First-principles data

compound	space group	method	result	experiment
RbBi2F7	Cmm2	r²SCAN	hole mass in the heaviest direction 3.42 mₑ; holes' distance to the next band at their edge 0.54 eV; electrons' least distance to the next band, among the states near their edge 1.55 eV; holes' least distance to the next band, among the states near their edge 0.20 eV; mean mass of the heavier carrier 1.81 mₑ; ratio of the heavier carrier's mean mass to the lighter one's 2.14	-
AsSeI	P3m1	r²SCAN	volume 30.1 Å³/atom	AsSeI (P21/c): volume = 30.09 Å³/atom (diffraction)
beta-zirconium nitride iodide	-	r2SCAN+D4	density 6.03 g/cm³; energy above competing phases 25 meV/atom	ZrNI (FeOCl type, Pmmn): density = 5.31 g/cm³ (X-ray density, X-ray powder diffraction)
BaAu4Sn12	Im-3	PBEsol, quasi-harmonic to first order	mean linear thermal expansion at 300 K by PBEsol 12.6 10⁻⁶/K; mean linear thermal expansion from 300 to 1000 K by PBEsol 12.9 10⁻⁶/K; mean Grüneisen parameter at 300 K by PBEsol 1.63; thermal pressure coefficient at 300 K by PBEsol 2.56 MPa/K	-
ScReB2	Pnma	r2SCAN, Reuss's bound at 300 K	Reuss bulk modulus at 300 K by r2SCAN 227.7 GPa	-
Dy4Ge3Se3S9	R3c	r²SCAN	energy of formation -1.40 eV/atom	-
lithium tungstate-IV	-	r2SCAN+rVV10	theoretical least direct gap 4.47 eV	-
ThCoC	P42/mmc	r²SCAN	net moment 0.00 μB/atom	-
NbVB4	P6/mmm	r²SCAN	root-mean-square Fermi velocity 6.18 10⁵ m/s	-
Ag2Hg(CN)2Br2	P4mm	r2SCAN+rVV10	energy of formation 0.20 eV/atom	-
KMnSb	P4/nmm	r²SCAN	energy of formation -0.56 eV/atom	-
K3VO(CO3)(O2)2	Cm	at 0 K, r2SCAN	largest clamped Pockels coefficient r 5.68 pm/V; clamped n³r over the permittivity along the field in the best direction 2.92 pm/V; largest clamped n³r 23.8 pm/V	-
LuNi2In	Fm-3m	a learned potential, at 300 K with vibrations, on a structure that the potential relaxed and DFT didn't	volume at 300 K with vibrations by a learned potential 16.28 Å³ per atom	-
KNaAl2O4	I-4	r²SCAN	volume 13.3 Å³/atom	-
CsCrSnSe4	Pm	r2SCAN+rVV10	density-of-states mass of the electrons 0.90 mₑ; electron mass in the lightest direction 0.34 mₑ; electron mass in the heaviest direction 6.49 mₑ; electrons' distance to the next band at their edge 1.33 eV; density-of-states mass of the holes 3.78 mₑ; hole mass in the lightest direction 0.61 mₑ	-
Bi4Re2O13	P21	r²SCAN	electronic permittivity by r2SCAN 4.34	-
SnWO4 (tin tungstate)	I41/a	r²SCAN	energy of formation -1.95 eV/atom	SnWO4 (phase not stated): formation enthalpy = -1163 kJ/mol (298 K)
AgInGeS4	I-4	r²SCAN	energy of formation -0.51 eV/atom	-
Na2SiP2	Ibam	r²SCAN	energy of formation -0.53 eV/atom	-
rhombohedral lanthanum gallate	R-3c	G0W0 from r2SCAN	least direct gap by G0W0 from r2SCAN 6.03 eV; excess of the least direct gap over the band gap by G0W0 from r2SCAN 0.11 eV	LaGaO3 (Pnma): band gap = 4.4 eV
PtSnSe	Pca21	GGA-PBE	density 10.12 g/cm³; energy above competing phases -81 meV/atom; cohesive energy 4.34 eV/atom	-
YRhSi3	I4mm	r²SCAN	logarithmic mean energy of the phonons that couple in r2SCAN 20.1 meV; London penetration depth without defects in r2SCAN 54 nm; coherence length without defects in r2SCAN 450 nm; spread of the superconducting gap over the Fermi surface in r2SCAN 56 %; product of λ and the phonons' mean square energy in r2SCAN 334 meV²	-
Na2TiS3	C2/m	r2SCAN+rVV10	theoretical Kane energy of the transition across the least direct gap 0.00 eV; theoretical height of the onset of absorption above the band gap 0.23 eV	-
LuTc4P2	Cmmm	r²SCAN	spin polarisation of the current, negative for the minority spin 0.0 %	-